[HSE06] AlAsIn2Sb2 in Imm2: theoretical lowest direct bandgap = 0.788 eV
[PBEsol] CaHF in F-43m, (110) surface, 11.5 Å film: theoretical lowest direct bandgap = 4.283 eV
[HSE06@PBE] HLi4P(001) surface in I41/a, film thickness 12.1 Å: theoretical lowest direct bandgap = 2.242 eV
[HSE06] Pb2SnSe3 in I4/mmm, (100) surface, 4.3 Å film: theoretical lowest direct bandgap = 1.988 eV; vs observed: Pb2SnSe3 (alloy, Fm-3m): band gap 0.1 eV (film, doped, 2 K, infrared Landau-level magneto-spectroscopy)
[HSE06] ZnTiAs2S8 in C2, sheet, 2 layers: theoretical lowest direct bandgap = 1.278 eV
[HSE06+D3(BJ)] Mg4Se3Te in Cm: theoretical lowest direct bandgap = 2.950 eV
[r2SCAN+rVV10] Ge2SeTe in Pmc21, isolated sheet, 2-layer stack (remark: doubtful: the cells may differ in a second way, such as a distortion that only some of them made, so their differences needn't come from the stated change): theoretical lowest direct bandgap = 0.704 eV
[PBEsol] GaP: theoretical lowest direct bandgap = 1.505 eV; vs observed: smallest direct gap 2.77 eV (298 K, spectroscopic ellipsometry)
[LDA] rhombohedral MoS2: theoretical lowest direct bandgap = 1.820 eV
[PBE] Ag2BrI in R3m, (11-20) surface, 8.9 Å film: theoretical lowest direct bandgap = 1.763 eV
[HSE06@PBE] ORbTl(100) surface in P4/nmm, film thickness 7.6 Å: theoretical lowest direct bandgap = 2.097 eV
[PBE0@PBE] 2H-PbI2 in P-3m1: theoretical lowest direct bandgap = 3.600 eV; vs observed: band gap 2.32 eV (298 K, direct)
[HSE06@PBE] cristobalite-type AsBO4(100) surface, film thickness 4.5 Å: theoretical lowest direct bandgap = 4.735 eV
[PBE] Ba2Si in Fm-3m (remark: doubtful: the gap is so narrow that the bands may be crossed or inverted): theoretical lowest direct bandgap = 0.057 eV
[PBEsol] Ge3H, isolated sheet, chlorine replacing the outermost hydrogen: theoretical lowest direct bandgap = 0.307 eV
[PBEsol] wurtzite ZnSe in P63mc, (10-10) surface, 10.4 Å film: theoretical lowest direct bandgap = 1.695 eV; vs observed: bulk ZnSe (wurtzite, P63mc): band gap 2.8 eV (300 K, direct)